First-principles data

When Ga$_3$Ru$_4$Zr [No. 166] is calculated with r2SCAN, the bulk modulus is 215 GPa.
In the lab, TlInSe2 (I4/mcm) shows a band gap of 1.12 eV (thermal gap from electrical transport). When tetragonal TlInSe2 [I4/mcm] is calculated with an optimally tuned hybrid with spin-orbit coupling, the calculated band gap is 1.06 eV.
When pyrite-type ZnSe$_2$ is calculated with LDA, the formation energy is -0.34 eV per atom.
Experimentally, Sr2Mg(BO3)2 (C2/m) has an optical gap of 7.21 eV (single crystal, UV cut-off edge in transmission). We ran r2SCAN+rVV10 on Sr2Mg(BO3)2 [C2/m] and found that its calculated band gap is 5.46 eV.